Q: What does vdW-DF-cx give for LaNbSi (P4/nmm)?
A: The cell volume per atom is 22.3 A^3/atom.

Q: What does r2SCAN+rVV10 give for Pb3GeS4 (Pmn2_1, No. 31)?
A: The cell volume per atom is 25.4 A^3/atom.

Q: What does r2SCAN+rVV10 give for TlNb6Te3S5 (P-6, No. 174)?
A: The cell volume per atom is 20.1 A^3/atom.

Q: What does r²SCAN give for Zr4MoC4 (I4/m)?
A: The cell volume per atom is 13.7 A^3/atom.

Q: What does HSE give for Y2O2(O2) (P-3m1)?
A: The cell volume per atom is 13.5 A^3/atom.
Experimentally, Y2O2(O2) (P21/c) has a volume of 17.16 Å³/atom (diffraction).

Task: estimate the r2SCAN+D4 result for Sb4Se2S (R-3m, No. 166).
Answer: cell volume per atom 28.1 A^3/atom

Q: What does r2SCAN+rVV10 give for Mg2SnSiP4 (I-4)?
A: The cell volume per atom is 22.7 A^3/atom.

Task: estimate the HSE06+D3 result for LaSI (Pbca, No. 61).
Answer: cell volume per atom 30.3 A^3/atom

Task: estimate the r²SCAN result for Tb2Rh2Ge (C2/c, No. 15).
Answer: cell volume per atom 19.8 A^3/atom

Task: estimate the r²SCAN result for orthorhombic ZrMo2O8.
Answer: cell volume per atom 18.1 A^3/atom
Measurements on it find a volume of 17.87 Å³/atom (diffraction).

Task: estimate the r²SCAN result for Ba3MgTa2O9 (P-3m1).
Answer: cell volume per atom 13.7 A^3/atom
In the lab, it shows a volume of 13.65 Å³/atom (diffraction).

Task: estimate the r²SCAN result for Ta2BN (Cmcm, No. 63).
Answer: cell volume per atom 10.9 A^3/atom

Q: What does r2SCAN+U give for NiGe(BO3)2 (R-3, No. 148)?
A: The cell volume per atom is 8.6 A^3/atom.

Q: What does r2SCAN+rVV10 give for NaGe3SbTe5 (Cm, No. 8)?
A: The cell volume per atom is 28.6 A^3/atom.

Q: What does r²SCAN give for Ti2GeO6 (Ibam)?
A: The cell volume per atom is 17.2 A^3/atom.

Q: What does r2SCAN+U+rVV10 give for LiCo8O16 (P-1, No. 2)?
A: The cell volume per atom is 9.9 A^3/atom.

Q: What does r²SCAN give for Y3Te2S2 (C2/m, No. 12)?
A: The cell volume per atom is 28.1 A^3/atom.

Task: estimate the r2SCAN+rVV10 result for La3InTe6 (Pnnm).
Answer: cell volume per atom 33.1 A^3/atom

Task: estimate the r2SCAN+rVV10 result for scheelite-type CaWO4.
Answer: cell volume per atom 12.8 A^3/atom
In the lab, it shows a volume of 13.03 Å³/atom (diffraction).

Q: What does r²SCAN give for HoPdGa2 (Cmcm, No. 63)?
A: The cell volume per atom is 18.1 A^3/atom.

Task: estimate the r2SCANh result for ErGaO3 (P6_3cm, No. 185).
Answer: cell volume per atom 11.9 A^3/atom

Task: estimate the HSE result for wurtz-stannite Ag2HgGeS4 (Pmn21).
Answer: cell volume per atom 23.4 A^3/atom

Q: What does r2SCAN+rVV10 give for Ba5Sb3O (I4/mcm, No. 140)?
A: The cell volume per atom is 36.8 A^3/atom.

Q: What does r²SCAN give for LiGeTe2 (P-1, No. 2)?
A: The cell volume per atom is 29.3 A^3/atom.

Q: What does HSE give for ZrTi3Ge4O12 (I4mm, No. 107)?
A: The cell volume per atom is 13.1 A^3/atom.

Q: What does r²SCAN give for Ag2HgSnTeS3 (P1)?
A: The cell volume per atom is 26.8 A^3/atom.

Q: What does r²SCAN give for GaGeO2 (R-3m)?
A: The cell volume per atom is 11.8 A^3/atom.

Q: What does r²SCAN give for GeVO4 (I4_1/amd, No. 141)?
A: The cell volume per atom is 10.3 A^3/atom.

Q: What does r²SCAN give for Ca2Co4Ge3P (P4mm, No. 99)?
A: The cell volume per atom is 15.5 A^3/atom.

Task: estimate the HSE result for AgBiOTe (P4/nmm).
Answer: cell volume per atom 21.1 A^3/atom

Q: What does r²SCAN give for MgP2O6 (C2/c, No. 15)?
A: The cell volume per atom is 11.3 A^3/atom.

Q: What does r2SCAN+rVV10 give for 2H-LiTaS2 (P63/mmc)?
A: The cell volume per atom is 15.5 A^3/atom.